## SnGeSeTe in Pm
HSE06@PBE results
calculated band-gap energy: 0.87 eV

## HgS (10-10) in P6_3mc, slab thickness = 7.4 Å
HSE06 results
calculated band-gap energy: 1.29 eV
lab value: bulk HgS (α (trigonal)): band gap = 2.0 eV

## C, nanosheet
PBEsol results
work function Φ: 4.31 eV

## ZrTiSi2 in Pmn21, (100) surface, 3.7 Å film
LDA results
remark: doubtful: it includes the strain energy of another functional's geometry
specific surface energy: 2.24 J/m^2

## ordered CdS0.5Se0.5 (11-20) in R-3m, slab thickness = 4.0 Å
PBE results
specific surface energy: 0.31 J/m^2

## NbTaN (100) in P4/nmm, slab thickness = 4.7 Å
PBE results
average DOS within approximately ±0.2 eV of the Fermi level: 0.795 states/eV per atom

## PtS-type PtO (101), slab thickness = 10.7 Å
PBEsol results
mean NN distance: 2.002 angstrom
distance between the top and bottom atomic planes of the slab: 9.156 angstrom
minimum interatomic distance: 1.956 angstrom

## SnTiSi8C10 in Pm
HSE06 results
remark: doubtful: it includes the strain energy of another functional's geometry
excess enthalpy over a mechanical mixture of R3m SnSi4C5 and R3m TiSi4C5: -14.61 meV atom⁻¹

## MgSnO2 (010) in P2_1/m, slab thickness = 3.5 Å
MACE-MPA-0 (machine-learned potential) results
specific surface energy: 0.66 J/m^2

## wurtzite MgTe (11-20), slab thickness = 9.2 Å
PBE results
calculated direct band gap: 2.663 eV
lab value: bulk MgTe (β, wurtzite, P63mc): band gap = 3.49 eV (direct)

## PtS2 in P-3m1
optB88-vdW results
remark: doubtful: it relaxed to a cell whose proportions differ from the given one's by over 8%
V/N: 18.8 A^3/atom
lab value: volume = 18.26 Å³/atom (diffraction)

## TiSi2-type TiGe2 (001), slab thickness = 8.8 Å
r²SCAN results
work function Φ: 4.15 eV

## PtPdTe2 (11-20) in P-3m1, slab thickness = 4.2 Å
PBEsol results
mean NN distance: 2.625 angstrom
distance between the top and bottom atomic planes of the slab: 2.626 angstrom
minimum interatomic distance: 2.609 angstrom

## Ga2NAs, (11-20)-oriented slab, film thickness ~7 Å, plane indexed on the ordered lattice, P replacing the outermost As atoms
rev-vdW-DF2 results
ionisation energy: 5.28 eV

## ZrSSe in P3m1, nanosheet, 2-layer stack
r²SCAN+D3(BJ) results
mean NN distance: 2.606 angstrom
thickness t measured between outermost atomic centres: 9.043 angstrom
average interlayer spacing: 6.037 angstrom

## C54 TiSi2 in Fddd
PBE results
a-axis lattice constant: 4.802 angstrom
b-axis length: 8.253 angstrom
unit-cell edge length c: 8.572 angstrom
lab value: a = 4.8, b = 8.27, c = 8.55 Å (quoted from Rosenkranz and Frommeyer, on the paper's own axes)

## Y2CO (10-10) in R-3m, slab thickness = 5.0 Å
PBE results
work function Φ: 2.71 eV

## AlFeF5 (100) in Immm, slab thickness = 7.2 Å
PBE results
maximum local spin moment: 3.667 Bohr magnetons

## RuMn2Ge (100) in Ama2, slab thickness = 6.1 Å
PBEsol results
mean NN distance: 2.487 angstrom
distance between the top and bottom atomic planes of the slab: 4.549 angstrom
minimum interatomic distance: 2.445 angstrom

## PbSO3 in P2_1/m
HSE06@PBE results
calculated band-gap energy: 4.43 eV

## Bi2Sr4O (100) in I4/mmm, slab thickness = 12.6 Å
PBEsol results
remark: doubtful: it includes the strain energy of another functional's geometry
specific surface energy: 0.88 J/m^2

## GeSi2N4 in Cc, Sb substituting for Ge, 1 in 4
PBE results
calculated largest gap near EF: 1.476 eV
calculated gap between the highest occupied and lowest unoccupied levels: 0.000 eV

## quartz (SiO2) in P3_121, (10-10) surface, slab thickness = 11.6 Å
PBE results
ionisation energy: 7.43 eV
lab value: SiO2 (amorphous): ionisation energy = 9.4 eV

## CaF2, (010) film, about 7 Å thick, with H for the outermost F
PBEsol results
E_vac − E_CBM: 1.08 eV